Compound & Space group & Case & Functional & Remark & Result & expt. \\
\hline
zinc silicon nitride (ZnSiN2) & R3m, #160 & - & HSE06@PBE & - & calculated direct band gap 2.056 eV & - \\
ZrTiSi2(100) surface & Pmn21, #31 & thickness t = 7.4 Å & SevenNet-l3i5 (machine-learned potential) & - & surface energy per unit area 1.8 J m-2 & - \\
HfZr2Ti2N5 & Cm, #8 & neutral Ti-on-Zr antisite (site 2 of 2), 30-atom supercell, referenced to the pure elements & SCAN & doubtful: it includes the strain energy of another functional's geometry & defect formation enthalpy ΔHf 0.2 eV & - \\
NbMoSe2Te2 & P-6m2, #187 & Ta substituting for Nb, 1-in-4 replacement & r2SCAN & doubtful & DOS near EF (about ±0.4 eV) 0.405 states/eV per atom & - \\
HZO (HfZrO4) & Pc, #7 & (010) surface plane, thickness t = 15.0 Å & MACE-MPA-0 (machine-learned potential) & - & surface energy per unit area 1.5 J m-2 & - \\
Na6GeSe & P-6m2 & neutral Na vacancy (3-fold site), 24-atom cell & PBE & - & DOS near EF (about ±0.4 eV) 0.217 states/eV per atom & - \\
indium monotelluride (InTe) & P63/mmc, #194 & P substituting for Te, 1-in-16 replacement & MACE-MPA-0+D3(BJ) (machine-learned potential) & - & substitution energy E_sub 1.0 eV & - \\
Al2PAs & P3m1, #156 & neutral Al vacancy defect (next to 1 As and 3 P), 36 atoms per supercell & HSEsol & - & calculated largest spacing between adjacent energy levels near the Fermi level 1.696 eV; calculated gap between the highest occupied and lowest unoccupied levels 0.259 eV; largest single-site spin moment (m_max) 0.248 μB & - \\
InGaAlP3(010) surface & Cm, #8 & thickness t = 5.9 Å & PET-OMat-S (machine-learned potential) & - & surface energy per unit area 0.8 J m-2 & - \\
HfZr & - & (11-20) film, about 8 Å thick, with Mg for the outermost Hf & LDA & - & vacuum work function 3.5 eV & - \\
LiGaS2 & Pmn21 & neutral S vacancy (next to 1 Ga and 3 Li), 32-atom cell & HSE06@PBE & - & calculated largest spacing between adjacent energy levels near the Fermi level 3.128 eV; calculated gap between the highest occupied and lowest unoccupied levels 3.128 eV & LiGaS2 (Pna21): optical gap 4.02 eV (at 80 K, from a Tauc plot of absorption, on a single crystal) \\
PtNiGeSi & P4mm, #99 & - & PBE & doubtful & DOS near EF (about ±0.2 eV) 0.224 states/eV per atom & - \\